DFT results

Q: What does band alignment in G0W0 (on r2SCAN's bands) give for AsLiO6Te(0001) surface [P312, no. 149]?
A: The ionisation energy by G0W0 is 9.33 eV and the electron affinity by G0W0 at the most stable face is 3.72 eV.

Task: estimate the band alignment in G0W0 (on r2SCAN's bands) result for the (001) facet of titania(B).
Answer: ionisation energy by G0W0 8.27 eV and electron affinity by G0W0 at the most stable face 3.70 eV
In the lab, TiO2 (P42/mnm) shows an ionisation energy of 7.36 eV (single crystal, (001) face, photoelectron spectroscopy). In the lab, TiO2 (phase not stated) shows an electron affinity of 4.2 eV (approximate, solar cell photoanode).

Task: estimate the band alignment in G0W0 (on r2SCAN's bands) result for thallous chloride(110) surface [Pm-3m, no. 221].
Answer: ionisation energy by G0W0 6.80 eV and electron affinity by G0W0 3.16 eV

Q: What does band alignment in G0W0 (on r2SCAN's bands) give for LZC(0001) surface [R-3, no. 148]?
A: The ionisation energy by G0W0 is 9.94 eV and the electron affinity by G0W0 at the most stable face is 3.63 eV.

Task: estimate the band alignment in G0W0 (on r2SCAN's bands) result for Be3Po2Te2Zn(110) surface [C2, no. 5].
Answer: ionisation energy by G0W0 5.95 eV and electron affinity by G0W0 at the most stable face 3.08 eV

Q: What does band alignment in G0W0 (on r2SCAN's bands) give for aluminum oxide chloride(001) surface [Pmmn, no. 59]?
A: The ionisation energy by G0W0 is 10.24 eV and the electron affinity by G0W0 at the most stable face is 1.24 eV.

Task: estimate the band alignment in G0W0 (on r2SCAN's bands) result for F2O6PbS2(0001) surface [P-3, no. 147].
Answer: ionisation energy by G0W0 10.10 eV and electron affinity by G0W0 at the most stable face 2.79 eV

Q: What does band alignment in G0W0 (on r2SCAN's bands) give for B4Cl2O5(001) surface [C2, no. 5]?
A: The ionisation energy by G0W0 is 10.32 eV and the electron affinity by G0W0 at the most stable face is 0.80 eV.